DFT results

PBE gives MoFe2B4 [Immm] a largest atomic moment of 1.03 μB, a magnetisation of 0.00 T, a size of the spin polarisation at Fermi level of 0.0 % and a lead of parallel spins over the best other order of -16 meV per magnetic atom.

r2SCAN+U gives NiTiO3 [Imm2, #44] a largest atomic moment of 1.66 μB, a magnetisation of 0.00 T and a lead of parallel spins over the best other order of -16.8 meV per magnetic atom. Experimentally, NiTiO3 (trigonal, R-3) has an ordered moment of 2.2 μB (for Ni, 4.2 K). Experimentally, NiTiO3 (R-3) has a saturation moment per atom of 0.446 μB (in a saturating field, 1.5 K, pulsed-field magnetisation).

r2SCAN+rVV10 predicts that Cs2NaWCl6 [Fm-3m, #225] has a largest atomic moment of 1.79 μB, a magnetisation of 0.00 T and a lead of parallel spins over the best other order of -7 meV per magnetic atom.

r²SCAN predicts that Li2CoMnS4 [I-4] has a largest atomic moment of 3.33 μB, a magnetisation of 0.00 T, a size of the spin polarisation at Fermi level of 100 % and a lead of parallel spins over the best other order of -226.8 meV per magnetic atom.

r²SCAN predicts that Cs2CuF4 [Cmce] (remark: the magnetic order is undecided) has a largest atomic moment of 0.75 μB, a magnetisation of 0.09 T and a lead of parallel spins over the best other order of 0.0 meV per magnetic atom.

r²SCAN gives Na2MnSn [P6/mmm, #191] a largest atomic moment of 4.32 μB, a magnetisation of 0.00 T and a lead of parallel spins over the best other order of -89 meV per magnetic atom.

r2SCAN+U predicts that Cr2V2O7 [P-1, #2] has a largest atomic moment of 2.41 μB, a magnetisation of 0.85 T and a lead of parallel spins over the best other order of 5 meV per magnetic atom.

r²SCAN predicts that Fe2IrTcO8 [P-1, #2] has a largest atomic moment of 3.74 μB, a magnetisation of 0.00 T and a size of the spin polarisation at Fermi level of 91 %.

r2SCAN+U+rVV10 gives LiTl2FeCl6 [P4/mbm, #127] a largest atomic moment of 3.97 μB, a magnetisation of 0.00 T and a lead of parallel spins over the best other order of -137 meV per magnetic atom.

r²SCAN predicts that V2Mn2Fe [P4/nmm, #129] has a largest atomic moment of 3.43 μB, a magnetisation of 0.77 T and a size of the spin polarisation at Fermi level of 28 %.

r2SCAN+U gives CuCrCl4 [P4/mbm] a largest atomic moment of 2.78 μB, a magnetisation of 0.19 T and a lead of parallel spins over the best other order of 2 meV per magnetic atom.

r2SCAN+U gives Ca2MnSnO6 [P21/c] a largest atomic moment of 2.64 μB, a magnetisation of 0.31 T and a lead of parallel spins over the best other order of 3 meV per magnetic atom.